Formula, Symmetry, Case, Method, Remark, Result, experiment
TaNbTiSi6, "P2, no. 3", -, DFT-PBE, -, atomic volume 15 Å³ per atom, -
Pb5ZrCr4O15, "Cmm2, no. 35", -, DFT-r2SCAN, -, net magnetization 0.0 μB/atom, -
BaCaPd2Si2, "Pmm2, no. 25", -, DFT-PBEsol, -, theoretical density 5.342 g/cm^3; mean nearest-neighbour distance 2.680 angstrom; lattice parameter along the a axis 4.092 angstrom; b lattice parameter 4.633 angstrom; c 7.319 angstrom; average distance from the Pd site to its 3 nearest neighbors 2.402 angstrom, -
GeSi5N8, "Pm, no. 6", under biaxial strain of -1.5% in the (001) plane, MACE-MPA-0 (machine-learned potential), -, atomic volume 11 Å³ per atom, -
Fe4Co3Ni, "Cmmm, no. 65", under biaxial strain of -1.5% in the (001) plane, DFT-PBEsol, -, net magnetization 2.1 μB/atom, -
Na2Hg2CTe, P-6m2, -, DFT-r2SCAN, doubtful: it includes the strain energy of another functional's geometry, formation energy from the elements 0.6 eV per atom, -
Ga3PAs2, "Cm, no. 8", Imm2 ordering, GW (G0W0 from PBE), -, calculated Eg 1.7 eV, -
tetragonal SrSnO3, I4/mcm, at 2.5 GPa, HSE06@PBE, -, calculated Eg 3.6 eV, "SrSnO3 (Pnma) at ambient pressure: optical gap = 4.1 eV (roughly, an indirect gap, at an unstated temperature)"